DFT results

PBEsol predicts that AlTh₂ [I4/mcm] has a cell volume per atom of 27.0 Å3/atom.

r2SCAN gives La2Sb [I4/mmm] a cell volume per atom of 33.0 Å3/atom. Experimentally, La2Sb (I4/mmm) has a volume of 32.32 Å³/atom (diffraction).